Computed values

compound; symmetry; system; theory; volume [Å³ per atom]; experiment
ScInZn4O7; No. 194; under biaxial strain of +1% in the (0001) plane; PBE; 13.0; -
Ga2In2N3As; No. 25; under biaxial strain of +1.5% in the (100) plane; GFN1-xTB (tight binding); 17.1; -
AlGa3In4N8; No. 6; -; PBE; 13.6; -
Mo2SeTe3; No. 156; under biaxial strain of +1% in the (0001) plane; rev-vdW-DF2; 24.6; -
CdZnTe2; R3m; -; PBE; 32.8; -
Ni3CoSi8; No. 12; under uniaxial strain of +0.5% in the [010] direction; GFN1-xTB (tight binding); 14.5; -
NbHfN2; No. 123; -; PBE; 11.3; -
10H-zinc sulphide; No. 186; starting from P63mc structure 1; PET-OMat-S (machine-learned potential); 20.2; volume 19.76 Å³/atom (10-layer polytype, diffraction)